Calculations on Tl$_2$ZnTe$_2$ in I-42d with r²SCAN+rVV10 yield a volume of 32 Å^3/atom.
Calculations on Rb$_3$LaBr$_6$ in R-3c with r²SCAN+rVV10 yield a volume of 40 Å^3/atom.
Calculations on ThMnSiC in P4/nmm with DFT-r2SCAN yield a total magnetic moment per atom of 0.0 μB/atom.
Calculations on InCrO$_3$ in Pnma with r²SCAN+U with spin-orbit coupling yield a θ$_{cant}$ of 1.07 deg and a weak moment m$_{WFM}$ per magnetic atom of 0.055 μ_B.
Calculations on LiMn$_6$Ga$_4$Sn$_2$ in Amm2 with DFT-r2SCAN yield a total magnetic moment per atom of 0.0 μB/atom.
Calculations on YPtCl$_7$ in R3 with r²SCAN+rVV10 yield a theoretical direct band gap of 1.89 eV.
Calculations on Ta$_4$VB$_5$ in Cmcm with DFT-PBE yield a volume of 11 Å^3/atom.
Calculations on rock-salt lithium bromide with DFT-HSE06 yield a total magnetic moment per atom of 0.0 μB/atom.
Calculations on ZrI2 in R-3 with r²SCAN+rVV10 yield a volume of 34 Å^3/atom. Experiment gives ZrI2 (P21/m) a volume of 31.61 Å³/atom (diffraction).
With r²SCAN+U, we obtain for VO (vanadium(II) oxide) in C2/m a volumetric mass density of 5.56 g cm⁻³ and an E$_{hull}$ (compound itself excluded from the hull) of 32 meV atom⁻¹. Experiment gives VO (rock salt, Fm-3m) a density of 5.55 g/cm³ (298.15 K, highly defective lattice, about 15% below X-ray density, pyknometry).
With DFT-HSE06, we obtain for CuZn$_2$AlSe$_4$ in I-42m a total magnetic moment per atom of 0.0 μB/atom.
With r²SCAN+D4, we obtain for H$_3$PO$_2$ in P2$_1$ an enthalpy of formation of -1.0 eV/atom. In experiments on H3PO2 (P21212), the formation enthalpy is -144.5 kcal/mol (relative to white phosphorus).